Computed values

formula  symmetry  case  functional  remark  result  expt.
cubic MgPtSi  F-43m, no. 216  -  DFT (PBEsol)  -  N(E) within ~0.2 eV of EF 0.442 states/eV per atom; Fermi-surface average of vF 8.877 10⁵ m/s; isotropic shear modulus μ (Hill approximation) 31.10 GPa; Young's modulus (Voigt–Reuss–Hill average) 86.00 GPa; C11 165.1 GPa; C12 100.2 GPa  -
TaW2C2  Immm  -  hybrid DFT (HSE06)  -  formation enthalpy -0.2 eV atom⁻¹  -
Cs2InScS4  P-3m1  -  LAK  -  formation enthalpy -1.6 eV atom⁻¹  -
tetragonal AlNaSe4Si  I-4, no. 82  -  hybrid DFT (HSE06)  -  computed minimum direct energy gap 3.855 eV  -
monoclinic C2F4Lu3Sc  Cm, no. 8  -  SevenNet-l3i5+D3(BJ) (machine-learned potential)  -  volume per atom 14 Å³ per atom  -
BiNbO4  P2/c  -  HSE12s+SOC  without LO-TO splitting  highest Γ-point phonon frequency 774 cm-1  BiNbO4 (Pnna): highest zone-centre phonon 894 cm⁻¹ (powder, Raman scattering at room temperature)
trigonal Al6As5N  P31m, no. 157  -  DFT-LDA  -  formation enthalpy -0.6 eV atom⁻¹  -
tetragonal AgF5K2  P4/mmm, no. 123  -  DFT (PBEsol)  -  formation enthalpy -1.9 eV atom⁻¹  -
Tl2VF6  Fm-3m  +1.6% uniaxial strain along [111], other dimensions held  SCAN+rVV10  doubtful: the average over energy may be far from the value at the Fermi level itself, and can even change the other way  N(E) within ~0.2 eV of EF 0.875 states/eV per atom  -
monoclinic Cs2Mg2SnTe4  C2/m, no. 12  -  DFT (PBEsol)  -  formation enthalpy -0.8 eV atom⁻¹  -
tetragonal AuTa  P4/nmm, no. 129  +2.4% uniaxial strain parallel to [100]  EAM (force field)  without LO-TO splitting  highest Γ-point phonon frequency 138 cm-1  -
rhombohedral AlPSi  R3m, no. 160  -  hybrid DFT (HSE06)  -  computed E_gap 1.8 eV  -
rhombohedral AsGaSZn  R3m, no. 160  (0001) biaxial strain, ε = +0.75%  hybrid DFT (HSE06)  -  computed minimum direct energy gap 1.927 eV  -
orthorhombic Si6W2Zr  C222, no. 21  -  hybrid DFT (HSE06)  doubtful: the average over energy may be far from the value at the Fermi level itself, and can even change the other way  N(E) within ~0.2 eV of EF 0.147 states/eV per atom  -
tetragonal CLaMo2Si2  P4/mmm, no. 123  +0.8% uniaxial strain parallel to [110]  vdW-DF3-opt2  -  computed E_gap 0.0 eV  -
tetragonal AgHf2Ti  P4/mmm, no. 123  -  DFT (PBEsol)  -  N(E) within ~0.2 eV of EF 0.895 states/eV per atom; Fermi-surface average of vF 2.662 10⁵ m/s; isotropic shear modulus μ (Hill approximation) 51.08 GPa; Young's modulus (Voigt–Reuss–Hill average) 134.4 GPa; C11 195.0 GPa; C12 56.57 GPa  -
chalcopyrite AgGaS2  -  (110) biaxial strain, ε = +1.5%  PET-OMat-S (machine-learned potential)  -  volume per atom 23 Å³ per atom  unstrained AgGaS2 (I-42d): volume 21.15 Å³/atom (diffraction)
monoclinic BiNb2O8Sb  Cm, no. 8  -  DFT (r2SCAN)  doubtful: the cell and its end members may not have kept one structure  mixing energy relative to BiNbO4 and SbNbO4 in the Cmc21 structure 16.45 meV per atom  -
tetragonal CuFr5O2Te  P4/mmm, no. 123  -  r²SCAN+D3(BJ)-ATM  doubtful  hole effective mass (harmonic mean over directions) 2.208 m_e  -
tetragonal BrIORb4  I4mm, no. 107  -  DFT (r2SCAN)  without LO-TO splitting  highest Γ-point phonon frequency 252 cm-1  -
GdCu2In  Fm-3m  -  r²SCAN+SOC  -  N(E) within ~0.2 eV of EF 0.333 states/eV per atom; maximum spin magnetic moment on a single atom 6.815 μ_B; largest single-atom μ_orb (magnitude) 0.009 μ_B  -
orthorhombic AlMo5  Cmmm, no. 65  -  PET-OMat-S (machine-learned potential)  -  wavenumber of the lowest-lying optical phonon at the Brillouin zone centre (negative if imaginary) 140.2 cm-1  -
monoclinic BrCa3I2P  Pm, no. 6  -  hybrid DFT (HSE06)  -  computed E_gap 3.0 eV  -
C15 TaV2  Fd-3m, no. 227  -  HISS  without LO-TO splitting  highest Γ-point phonon frequency 295 cm-1  -
trigonal AgSe2Zr  P-3m1, no. 164  -  optB88-vdW  -  elastic-constant Debye temperature TD 216.4 K  -
trigonal N2OZr6  P-31m, no. 162  -  DFT-LDA  -  N(E) within ~0.2 eV of EF 0.851 states/eV per atom  -
tetragonal Ga3In2Sb5  I-4m2, no. 119  -  PET-MAD-S 1.6+D3(BJ) (machine-learned potential)  -  C44 32.09 GPa; Poisson's ratio νH in the Hill approximation 0.278; empirically predicted hardness HV 3.682 GPa; vL (polycrystal) 3.747 km s⁻¹; transverse acoustic velocity vT in polycrystalline form 2.077 km s⁻¹; elastic-constant Debye temperature TD 219.8 K  -
TlScCdF6  P312  -  PET-MAD-S 1.6 (machine-learned potential)  -  isotropic shear modulus μ (Hill approximation) 10.29 GPa; Young's modulus (Voigt–Reuss–Hill average) 27.85 GPa; C11 62.95 GPa; C12 43.78 GPa; C13 21.22 GPa; C33 27.99 GPa  -
orthorhombic KNbO3  -  (010) biaxial strain, ε = -1.6%  DFT (r2SCAN)  -  unit cell dimension a 3.902 Å; unit cell dimension b 5.772 Å; unit-cell parameter c 5.650 Å; density 4.697 g/cm3; average nearest-neighbor distance 2.054 Å; minimum first-shell distance around O 1.875 Å  KNbO3 (orthorhombic perovskite, Amm2): a = 3.973 Å (ceramic, 300 K, powder XRD, on the paper's own axes); unstrained KNbO3 (orthorhombic, Amm2): density 4.621 g/cm³ (single crystal)
MgHg2ZnSe4  P-42m  -  DFT-LDA  doubtful: it includes the strain energy of another functional's geometry  formation enthalpy -0.6 eV atom⁻¹  -
hexagonal AgGaY  P-6m2, no. 187  -  DFT (r2SCAN)  -  N(E) within ~0.4 eV of EF 0.434 states/eV per atom; polarization-averaged intraband plasma energy 3.473 eV; Drude plasma frequency for light polarized in the basal plane 3.285 eV; Drude plasma energy ħω_p along the c axis 3.821 eV; (ρλ)_avg over directions 24.34 10⁻¹⁶ Ω m²; (ρλ)_ab 30.05 10⁻¹⁶ Ω m²  -
tetragonal AgBaGa3  I4mm, no. 107  -  PET-OMAD-S (machine-learned potential)  -  volume per atom 22 Å³ per atom  -